Formula, Space group, System, Functional, Theoretical Eg [eV], measured
orthorhombic CoWSi, "Pnma, No. 62", "(100) surface, 9.0 Å thick film", PBE, 0.00, -
thortveitite-type indium germanate, "C2/m, No. 12", -, HSE06@PBE, 3.40, band gap = 4.43 eV
Ga4As3P, P-43m, -, GW (G0W0@PBEsol), 1.56, "Ga4As3P (alloy, F-43m): band gap = 1.72 eV (film, photoluminescence)"
zinc-blende gallium nitride, -, "(110) surface, 6.4 Å thick film", PBE0@PBE, 3.53, "bulk GaN (zinc-blende, F-43m): band gap = 3.27 eV (approximate value)"